formula, symmetry, system, functional, result, experimental value
MgCd3Se2Te2, "P3m1, No. 156", -, PBE, shear modulus (Hill average) 13.71 GPa; Young's modulus (Hill average) 36.82 GPa; elastic constant C11 59.14 GPa; elastic constant C12 32.11 GPa; elastic constant C13 26.40 GPa, -
La2PbSnO6, "R-3, No. 148", -, MACE-MPA-0 (machine-learned potential), shear modulus (Hill average) 37.81 GPa; Young's modulus (Hill average) 98.59 GPa; elastic constant C11 172.3 GPa; elastic constant C12 93.18 GPa; elastic constant C13 39.99 GPa; elastic constant C33 106.5 GPa, -
Cu3Au-type PtCu3, -, -, SevenNet-l3i5 (machine-learned potential), shear modulus (Hill average) 60.15 GPa; Young's modulus (Hill average) 161.3 GPa; elastic constant C11 216.6 GPa; elastic constant C12 145.2 GPa; elastic constant C44 85.37 GPa; Poisson's ratio (Hill average) 0.341, -
Cd3ZnSe4, Cm, -, Stillinger-Weber (force field), shear modulus (Hill average) 31.13 GPa; Young's modulus (Hill average) 79.00 GPa; Poisson's ratio (Hill average) 0.269; longitudinal speed of sound in a polycrystal 4.173 km/s; transverse speed of sound in a polycrystal 2.346 km/s; elastic Debye temperature 261.1 K, -
TaZn2, "Fd-3m, No. 227", fixed HfZn2 cell, PET-OMat-S (machine-learned potential), shear modulus (Hill average) 62.30 GPa; Young's modulus (Hill average) 155.5 GPa; elastic constant C11 198.7 GPa; elastic constant C12 55.09 GPa; elastic constant C44 56.66 GPa, -
Ni2W3, "Immm, No. 71", -, PET-OMat-S (machine-learned potential), shear modulus (Hill average) 73.87 GPa; Young's modulus (Hill average) 201.1 GPa; Poisson's ratio (Hill average) 0.361; longitudinal speed of sound in a polycrystal 4.647 km/s; transverse speed of sound in a polycrystal 2.167 km/s; elastic Debye temperature 300.5 K, -
TaTi3Si2Ge2, Pmmm, -, PET-OMAD-S (machine-learned potential), shear modulus (Hill average) 45.25 GPa; Young's modulus (Hill average) 122.4 GPa; Poisson's ratio (Hill average) 0.353; longitudinal speed of sound in a polycrystal 5.265 km/s; transverse speed of sound in a polycrystal 2.511 km/s; elastic Debye temperature 339.3 K, -
Cu2InGaO4, "P-3m1, No. 164", -, AM05, shear modulus (Hill average) 43.69 GPa; Young's modulus (Hill average) 118.8 GPa; elastic constant C11 184.0 GPa; elastic constant C12 83.75 GPa; elastic constant C13 106.2 GPa, -
soda niter (NaNO3), -, -, PBEsol, shear modulus (Hill average) 13.84 GPa; Young's modulus (Hill average) 35.78 GPa; Poisson's ratio (Hill average) 0.292; longitudinal speed of sound in a polycrystal 4.556 km/s; transverse speed of sound in a polycrystal 2.467 km/s; elastic Debye temperature 354.0 K, "shear modulus = 12 GPa (nitratine, single crystal, 298 K, isotropic average), longitudinal speed of sound = 5.31 km/s (298 K)"
Cs3ClBr2, "P-6m2, No. 187", -, LDA, shear modulus (Hill average) 5.73 GPa; Young's modulus (Hill average) 15.54 GPa; elastic constant C11 20.37 GPa; elastic constant C12 15.91 GPa; elastic constant C13 14.81 GPa, -
monoclinic HfO2, "P21/c, No. 14", -, PBE, shear modulus (Hill average) 98.80 GPa; Young's modulus (Hill average) 255.2 GPa; Poisson's ratio (Hill average) 0.292; longitudinal speed of sound in a polycrystal 5.801 km/s; transverse speed of sound in a polycrystal 3.146 km/s, "shear modulus = 109.2 GPa (powder, sonic resonance at room temperature), Young's modulus = 240 GPa (monoclinic, 298 K); HfO2 (phase not stated): Poisson's ratio = 0.2"
LaBiAl2O6, P4/mmm, -, PBE, shear modulus (Hill average) 121.4 GPa; Young's modulus (Hill average) 300.4 GPa; elastic constant C11 317.0 GPa; elastic constant C12 127.6 GPa; elastic constant C13 126.7 GPa, -